Calculated properties

Experiment gives Ne (solid, Fm-3m) an exciton binding energy of 4.1 eV (Frenkel exciton, gap minus lowest exciton energy).
Q: What does HSE06+BSE give for Ne [P63/mmc, hexagonal]?
A: The binding energy Eb of the lowest-energy direct exciton is 3.982 eV, the optical gap (lowest bright exciton) is 10.69 eV and the index of refraction at 589 nm (excitons included) is 1.160.

Task: estimate the rMS-RPBEl result for Au4Sn2BiSb [I-4m2, tetragonal].
Answer: formation energy from the elements -0.11 eV/atom

Task: estimate the rev-vdW-DF2 result for WSnS2Se2 [R3m, rhombohedral] (P = 4.5 GPa).
Answer: theoretical bandgap 0.00 eV

Task: estimate the PBEsol result for YTiH6 [Fm-3m, cubic].
Answer: magnetic moment 0.12 μB per atom

Task: estimate the MACE-MPA-0 (machine-learned potential) result for Ba2AuNiSb2 [P-6m2, hexagonal] (remark: without LO-TO splitting).
Answer: highest Γ-point phonon frequency 161 cm^-1

Task: estimate the WC result for Zr6CuP2 [P-62m, hexagonal].
Answer: average DOS within approximately ±0.2 eV of the Fermi level 0.952 states/eV per atom

Experimentally, SiO2 (P42/mnm) has an optical gap of 8.75 eV (single crystal, 290 K, optical absorption threshold).
Task: estimate the GW (G₀W₀@PBE) result for SiO2 [Cc, monoclinic].
Answer: theoretical lowest direct band-gap energy E_dir 8.591 eV

Q: What does r2SCAN give for Ba2GeO4 [P21/c, monoclinic]?
A: The formation energy from the elements is -2.76 eV/atom.

Task: estimate the PBE+U result for RbFe2F5 [Imma, orthorhombic].
Answer: formation energy from the elements -2.67 eV/atom

Task: estimate the r²SCAN+D3(BJ) result for GaBr2I [C2/m, monoclinic] (remark: doubtful).
Answer: hole effective mass mh* harmonically averaged over directions 0.914 m0

When TaN (P6/mmm) is measured, the volume is 11.28 Å³/atom (diffraction).
Task: estimate the AM05+SOC result for cubic TaN.
Answer: average volume per atom 10.5 Å³ per atom

Task: estimate the PBEsol result for Cd2HgS2Te [Cm, monoclinic].
Answer: cell parameter a 14.22 angstrom, cell length b 4.294 angstrom, lattice constant c 6.040 angstrom, theoretical density 6.132 g/cm³, mean nearest-neighbor separation 2.576 angstrom and cell angle beta (conventional cell) 115.0 °

Q: What does r²SCAN+SOC give for Hf2NbAl [Cmcm, orthorhombic]?
A: The average DOS within approximately ±0.2 eV of the Fermi level is 0.756 states/eV per atom.

Q: What does SOGGA give for CaAgPb2 [P4/nmm, tetragonal]?
A: The formation energy from the elements is -0.27 eV/atom.

Q: What does r2SCAN give for Hf10PdPt [C2/m, monoclinic]?
A: The average distance from the Hf site to its 14 nearest neighbors is 3.213 angstrom.

Task: estimate the SG4 result for CdZnTiSe4 [I-4, tetragonal].
Answer: formation energy from the elements -0.64 eV/atom

Q: What does LDA give for Al5Ga3P4As4 [Cm] (remark: doubtful: it includes the strain energy of another functional's geometry)?
A: The formation energy from the elements is -0.25 eV/atom.

Q: What does MACE-MPA-0 (machine-learned potential) give for ordered La2PtPdAs1.5P0.5 [C2, monoclinic] (+2% (001) biaxial strain)?
A: The elastic strain energy is 10.93 meV atom⁻¹ and the average in-plane stress (σxx + σyy)/2 (tensile > 0) is 3.755 GPa.

Experimentally, CuTi (amorphous) has a density of 6.25 g/cm³.
Q: What does PBEsol give for B2 CuTi?
A: The theoretical density is 6.562 g/cm³, the mean nearest-neighbor separation is 2.636 angstrom, the cell parameter a is 3.044 angstrom and the average distance from the Ti site to its 8 nearest neighbors is 2.636 angstrom.

Q: What does DD-r²SCANH give for Rb5RhSO2 [P4/mmm, tetragonal]?
A: The theoretical bandgap is 3.69 eV.

Q: What does vdW-DF-C09 give for Al4AsSb3 [I-42m]?
A: The softest optical mode frequency at q = 0 (negative if unstable) is 66.08 cm^-1.

Q: What does r2SCAN give for CaCoAgSi2 [I-4m2, tetragonal] (in the unit cell of CaCoCuSi2)?
A: The B0 is 152 GPa.

Q: What does LDA give for NbS2 [P-6m2, hexagonal] (P = 3 GPa)?
A: The average DOS within approximately ±0.2 eV of the Fermi level is 0.905 states/eV per atom and the mean carrier speed at the Fermi energy is 2.603 10⁵ m/s.

Q: What does PBEsol give for YGaCO [R-3m, rhombohedral]?
A: The formation energy from the elements is -1.42 eV/atom.